DFT results

K3BiCl6 in Fm-3m by GLLB-SC -> calculated band gap 6.39 eV
Mg3PAs in Cmme, -3% biaxial strain in the (100) plane, other dimensions held by PBEsol+D3(BJ) -> calculated band gap 0.56 eV
ordered Sn0.25Ge0.25Si0.5O2 in Pm, +2.4% uniaxial strain along [001] by r²SCAN -> calculated band gap 3.06 eV
Al3Ga3N5As in Cm by r²SCAN -> calculated band gap 0.00 eV
ZnTe in P63mc, +1% uniaxial strain along [0001], other dimensions held by r2SCANh -> calculated band gap 2.45 eV [measured: unstrained ZnTe (F-43m): band gap 2.26 eV (bulk)]
ordered W0.5Mo0.5Se2 in P-6m2, +3.6% shear strain between [1-100] and [11-20] by PBE0@PBE -> calculated band gap 1.85 eV [measured: W0.5Mo0.5Se2 (monolayer, P63/mmc): optical gap 1.57 eV (monolayer, 300 K, photoluminescence)]
PtHfS4 in P2/m, +1.5% uniaxial strain along [100] by HSE06@PBE -> calculated band gap 1.33 eV
InLiPI in R3m by PBEsol -> calculated band gap 0.63 eV
LuScSi2O7 in C2, C2 order with 100% unlike pairs by HSE06 -> calculated band gap 6.69 eV
BAlN2 in P3m1 by B3LYP -> calculated band gap 5.90 eV
hexagonal sodium antimonide in P63/mmc, at 1.5 GPa by PBE+D3(BJ) -> calculated band gap 0.64 eV [measured: Na3Sb (hexagonal, P63/mmc): band gap 1.1 eV (n-type photocathode)]
Sn3Ge4S7 in C2/m by HSEsol -> calculated band gap 0.00 eV
Os2Bi2O7 in Fd-3m, -0.75% biaxial strain in the (001) plane by HSE06 -> calculated band gap 0.00 eV
Bi3SbTe6, sheet by HSE06 -> calculated band gap 1.29 eV
InBPSb in Pmm2 by HSE06 -> calculated band gap 0.00 eV
WO2F2 in Pmc21, +2% biaxial strain in the (100) plane, other dimensions held by HSE06@PBE -> calculated band gap 4.07 eV
CuAlS2 in P63/mmc, on the lattice of CuGaS2 by PBE -> calculated band gap 1.55 eV [measured: unstrained CuAlS2 (chalcopyrite, I-42d): band gap 3.5 eV (298 K)]
NaZnP in P4/nmm, +3% uniaxial strain along [001] by GW (G0W0 from PBE) -> calculated band gap 1.59 eV
Ca2SrF6 in P-3m1 by GLLB-SC -> calculated band gap 12.89 eV
HfSiC2 in P3m1 by LDA -> calculated band gap 1.03 eV
TaVSe4 in Cmmm, +1.5% uniaxial strain along [001], other dimensions held by PBE -> calculated band gap 0.00 eV
InGaS2 in P-6m2, +0.75% biaxial strain in the (0001) plane by HSE06@PBE -> calculated band gap 1.66 eV
AlGa2ScO6 in R3, +3% biaxial strain in the (0001) plane by GW (G0W0 from PBE) -> calculated band gap 4.73 eV
ordered Ge0.5Si0.5O2 in Cmmm by GW (G0W0 from PBE) -> calculated band gap 5.55 eV
alpha-stannous pyrophosphate by PBE -> calculated band gap 3.47 eV
barium calcium tungstate in I4/m, +2.4% biaxial strain in the (110) plane, other dimensions held by PBEsol -> calculated band gap 2.81 eV [measured: unstrained Ba2CaWO6 (I4/m): band gap 3.6 eV (powder, diffuse reflectance)]
ordered Mg0.5Zn0.5FeF5 in C2 by LAK (remark: not the ground state) -> calculated band gap 2.45 eV
B1 magnesium sulfide by rVV10 -> calculated band gap 2.78 eV
Ga2CuSiN4 in P-6m2 by RPBE -> calculated band gap 0.00 eV
TiBr2, sheet, +1.2% uniaxial strain along a shortest lattice vector by HSE06 -> calculated band gap 0.68 eV
Cd2SnPb2Te5 in R3m by PBEsol -> calculated band gap 0.00 eV
CsGeI2Br in Pmmm, at 0.5 GPa by PBEsol -> calculated band gap 1.60 eV